Simulation summary

At the GGA-PBEsol level, Sc3GaO6 (space group R3) (at 5 GPa) shows a hole mass (harmonic mean over directions) of 1.233 m_e.
At the GGA-PBE level, Sc2O3 (space group R3m) (-2.4% uniaxial strain along [11-20]) shows a hole mass (harmonic mean over directions) of 0.965 m_e, an energy relative to the unstrained cell of 3.226 meV/atom and a uniaxial stress, positive in tension of -3.353 GPa.
At the GGA-PBEsol level, zinc-blende Si0.5Ge0.5 (space group F-43m) (biaxial ε_∥ = -1.6%, (001) plane) (remark: without LO-TO splitting) shows a highest zone-center phonon frequency of 416 cm⁻¹. Measurements on Si0.5Ge0.5 (diamond-type random alloy, Fd-3m) find a highest zone-centre phonon of 490 cm⁻¹ (film, 300 K, Raman scattering).
At the r²SCAN level, tiemannite (HgSe) (biaxial ε_∥ = -2.4%, (111) plane) shows a volume of 28.8 Å³ per atom. Measurements on unstrained HgSe (F-43m) find a volume of 28.15 Å³/atom (diffraction).
At the GGA-PBEsol level, Al5BN6 (space group P3m1) shows a formation energy of -1.32 eV per atom.
At the PET-OMat-S (machine-learned potential) level, La2PtO4 (space group I4/mmm) shows a volume of 15.4 Å³ per atom.
At the revPBE level, K2MoCl6 (space group Fm-3m) shows a density of states within about 0.2 eV of the Fermi level of 0.574 states/eV per atom, a spin polarisation near the Fermi level of 100 % and a largest spin moment on one atom of 1.462 μB.
At the HSE06@PBE level, ordered Hf0.25Zr0.75Se2 (space group Pmm2) (remark: doubtful: the step to a band edge, which was taken from another method's bands, may not hold here) shows a calculated band gap of 1.23 eV.
At the GGA-PBEsol level, AlP (space group P63mc) (fixed AlAs cell) shows a lowest optical phonon at the zone centre (negative if imaginary) of 113.6 cm⁻¹ and a mean electronic relative permittivity of 8.649. Experiment gives unstrained AlP (zinc-blende, F-43m) an electronic permittivity of 7.5.
According to MACE-MPA-0 (machine-learned potential), Ti4Al2CO (space group P-3m1) (remark: without LO-TO splitting) has a highest zone-center phonon frequency of 592 cm⁻¹.
At the r²SCAN level, ZrN (space group P63/mmc) (biaxial ε_∥ = +3%, (0001) plane) shows a volume of 12.7 Å³ per atom. Measurements on unstrained ZrN (Fm-3m) find a volume of 11.99 Å³/atom (diffraction).
At the LDA level, ordered AlP0.4As0.6 (space group Cm) shows a volume of 21.6 Å³ per atom.
At the GGA-PBEsol level, MoAg6 (space group Fm-3m) shows a lattice constant a of 8.050 Å, a density of 9.463 g/cm³, a mean distance to the nearest neighbour of 2.846 Å, a shortest distance from Ag to its first shell of neighbours of 2.846 Å and a longest distance from Ag to its first shell of neighbours of 2.846 Å.
According to HSE06+D3(BJ)-ATM, MgScGaSnN4 (space group Pm) ((100) biaxial strain, ε_∥ = +3.6%, ε_⊥ = 0) has a calculated smallest direct gap of 2.092 eV.
At the SevenNet-0 (machine-learned potential) level, AgCuSn2 (space group P-3m1) (remark: without LO-TO splitting) shows a highest zone-center phonon frequency of 210 cm⁻¹.
At the LDA level, a 2D form of HfTaS2Te2 (in-plane strain: +0.5%, biaxial) shows a work function of 4.75 eV.
At the GGA-PBEsol level, SnSi2O6 (space group C222) shows a calculated smallest direct gap of 3.298 eV.
According to MS2, TiTaO4 (space group Cmmm) has a density of states within about 0.2 eV of the Fermi level of 0.447 states/eV per atom, a spin polarisation near the Fermi level of 63.92 % and a largest spin moment on one atom of 0.474 μB.
At the optB88-vdW level, Ba2HgCuO4 (space group P4/mmm) shows a density of states within about 0.2 eV of the Fermi level of 0.088 states/eV per atom.
According to GGA-PBE, Nb2CN (space group Imma) (+1% axial strain in the [100] direction) has a longest distance from C to its first shell of neighbours of 2.238 Å and a mean transverse strain of -0.273 %.
At the GGA-PBEsol level, In2CoNiBi2 (space group R3m) shows a lattice constant a of 4.430 Å, a lattice constant c of 22.23 Å, a density of 10.09 g/cm³, a mean distance to the nearest neighbour of 2.667 Å, a shortest distance from Ni to its first shell of neighbours of 2.658 Å and a longest distance from Ni to its first shell of neighbours of 2.932 Å.
At the LDA level, GeSc2S2Te2 (space group R3m) shows a density of states within about 0.2 eV of the Fermi level of 0.775 states/eV per atom.
According to GGA-PBEsol, rhombohedral perovskite BiAlO3 (biaxial ε_∥ = -1%, (0001) plane) has an energy relative to the unstrained cell of 2.990 meV/atom and a mean in-plane stress, positive in tension of -4.149 GPa.
At the SevenNet-l3i5 (machine-learned potential) level, TiSiC2 (space group P3m1) shows a shear modulus (Hill average) of 45.50 GPa, a Young's modulus (Hill average) of 124.5 GPa, an elastic constant C11 of 281.1 GPa, an elastic constant C12 of 113.3 GPa, an elastic constant C13 of 102.1 GPa and an elastic constant C33 of 227.6 GPa.